Calculated properties

DFT-PBEsol predicts that Sc2CuAgSe4 (space group I-42m) (+1.5% strain applied along the [001] axis) (remark: without LO-TO splitting) has a highest phonon wavenumber at q = 0 (without LO–TO splitting) of 271 cm-1.

WC predicts that SrMg2S3 (space group P-3m1) (remark: without LO-TO splitting) has a highest phonon wavenumber at q = 0 (without LO–TO splitting) of 359 cm-1.

DFT-PBEsol predicts that NaInS2 (space group P3m1) (remark: without LO-TO splitting) has a highest phonon wavenumber at q = 0 (without LO–TO splitting) of 300 cm-1. Measurements on NaInS2 (rhombohedral layered, R-3m) find a highest zone-centre phonon of 293 cm⁻¹ (film, 300 K, Raman).

DFT-HSE06 gives GaPOTeSe2 (space group P1) (remark: without LO-TO splitting) a highest phonon wavenumber at q = 0 (without LO–TO splitting) of 979 cm-1.

DFT-r2SCAN gives Pb4SbBiO (space group I4mm) (remark: without LO-TO splitting) a highest phonon wavenumber at q = 0 (without LO–TO splitting) of 305 cm-1.

DFT (LDA) predicts that Pb2Cs2I2Cl3Br (space group Amm2) (remark: without LO-TO splitting) has a highest phonon wavenumber at q = 0 (without LO–TO splitting) of 226 cm-1.

DFT-PBEsol predicts that SnTiHfBa3O9 (space group P3m1) (remark: without LO-TO splitting) has a highest phonon wavenumber at q = 0 (without LO–TO splitting) of 779 cm-1.

HISS predicts that AlAgTi (space group P63/mmc) (cell parameters taken from TiPdAl) (remark: without LO-TO splitting) has a highest phonon wavenumber at q = 0 (without LO–TO splitting) of 320 cm-1.

DFT-r2SCAN predicts that LuCsS2 (space group P63/mmc) (remark: without LO-TO splitting) has a highest phonon wavenumber at q = 0 (without LO–TO splitting) of 289 cm-1.

DFT-PBEsol gives RuIrW2 (space group I4/mmm) (cell parameters taken from W2IrCo) (remark: without LO-TO splitting) a highest phonon wavenumber at q = 0 (without LO–TO splitting) of 238 cm-1.

DFT-PBEsol predicts that Hg4Se3Te (space group Cm) (remark: without LO-TO splitting) has a highest phonon wavenumber at q = 0 (without LO–TO splitting) of 168 cm-1.

DFT-r2SCAN predicts that ZnBa2O2Br2 (space group C2/m) (remark: without LO-TO splitting) has a highest phonon wavenumber at q = 0 (without LO–TO splitting) of 692 cm-1.

DFT-HSE06 predicts that Al2Pt5Gd (space group I4/mmm) (remark: without LO-TO splitting) has a highest phonon wavenumber at q = 0 (without LO–TO splitting) of 350 cm-1.

DFT-HSE06 predicts that NbPt (space group P2/m) (on the lattice of NbCu) (remark: without LO-TO splitting) has a highest phonon wavenumber at q = 0 (without LO–TO splitting) of 259 cm-1.

DFT-r2SCAN gives GaSn2O (space group R3m) (remark: without LO-TO splitting) a highest phonon wavenumber at q = 0 (without LO–TO splitting) of 392 cm-1.

DFT-PBEsol predicts that Cu2GaAlSe4 (space group I-4) (remark: without LO-TO splitting) has a highest phonon wavenumber at q = 0 (without LO–TO splitting) of 342 cm-1.